DFT results

When AlB$_{2}$N$_{3}$ [C2/m] is calculated with r²SCAN+rVV10, the cell volume per atom is 10.3 Å³/atom.
We ran GGA-PBEsol on Na$_{3}$AsSe$_{3}$ [P2$_{1}$3] and found that its cell volume per atom is 24.4 Å³/atom.
When ZrSiO$_{4}$ [Cmmm] is calculated with PW91, the cell volume per atom is 10.5 Å³/atom. Experiment gives ZrSiO4 (I41/amd) a volume of 10.95 Å³/atom (diffraction).
We ran MACE-MPA-0 (machine-learned potential) on L21 AuAgZn$_{2}$ and found that its cell volume per atom is 16.1 Å³/atom. In the lab, it shows a volume of 15.60 Å³/atom (diffraction).
When NaLiAsPN$_{4}$ [I-4] (uniaxial strain ∥ [001]: +1.5%) is calculated with GGA-PBEsol, the cell volume per atom is 11.0 Å³/atom.
When Pd$_{2}$V$_{4}$O$_{9}$F$_{2}$ [C2/m] is calculated with PBE+U, the cell volume per atom is 12.1 Å³/atom.
When ordered Mg$_{0.5}$Zn$_{0.5}$ [P-6m2] is calculated with PET-MAD-S 1.6 (machine-learned potential), the cell volume per atom is 18.0 Å³/atom.
When SnGeO2 [Imma] is calculated with rev-vdW-DF2, the cell volume per atom is 16.2 Å³/atom.
When YAl$_{2}$ [Fd-3m] is calculated with GGA-PBEsol, the cell volume per atom is 20.0 Å³/atom.
We ran Stillinger-Weber (force field) on ordered ZnS$_{0.5}$Te$_{0.5}$ [R3m] (-1.6% biaxial strain parallel to (0001)) and found that its cell volume per atom is 23.9 Å³/atom.
When AuInSSe [R3m] is calculated with PBE+D3(BJ), the cell volume per atom is 25.7 Å³/atom.
We ran r²SCAN on ordered Hg$_{0.25}$Zn$_{0.75}$S [Pm] (+1% biaxial strain parallel to (010)) and found that its cell volume per atom is 21.3 Å³/atom.